compound, symmetry, measured, theory, volume [Å³/atom]
Cu2Mn2OSe2, I4/mmm, -, DFT (r2SCAN), 15.9
AlHTe, P3m1, -, hybrid DFT (HSE06), 28.6
Ca3Pa2Si10, R-3m, -, DFT (r2SCAN), 21.6
CaIr3B2, P6/mmm, -, DFT (r2SCAN), 13.3
Na2CdSn, P63/mmc, volume 27.25 Å³/atom (diffraction), DFT (r2SCAN), 27.2
VAs2, C2/m, -, DFT (r2SCAN), 16.0
KTaTe3, Cmc21, "KTaTe3 (P21/c): volume 33.06 Å³/atom (293 K, diffraction)", r²SCAN+rVV10, 33.1
Hf2Pd, I4/mcm, Hf2Pd (I4/mmm): volume 19.48 Å³/atom (diffraction), DFT (PBE), 19.9
TaPtIn, F-43m, -, DFT (r2SCAN), 20.1
PdP2O6, I4122, PdP2O6 (Pmna): volume 13.41 Å³/atom (diffraction), DFT (PBE), 28.8
aluminum metaborate, C2, -, DFT (PBE), 19.6
Ba2CoOsO6, C2/m, -, DFT (r2SCAN), 13.5
EuAl2Se4, Cccm, -, r²SCAN+rVV10, 25.9
YZn2, P6/mmm, -, DFT (r2SCAN), 20.0
MnInGaO4, R3m, -, r²SCAN+U+rVV10, 12.0
Ag2BiTeI3, Cm, -, r²SCAN+D4, 33.3
Sc2MnGe2, P4/mbm, -, DFT (PBE), 17.8
TiGe2O6, Pmn21, -, DFT (r2SCAN), 9.7
Rb2TlLuF6, P21, -, hybrid DFT (HSE06), 21.8
Sb6O13, Cm, -, DFT (PBE), 15.3
Ca2PbF6, P-6, -, hybrid DFT (HSE06), 13.4
HfMo, Pm-3m, -, DFT (PBE), 18.4
imiterite Ag2HgS2, -, volume 20.34 Å³/atom (diffraction), r²SCAN+rVV10, 20.2
Na2PdH6, P-3m1, -, DFT (r2SCAN), 11.6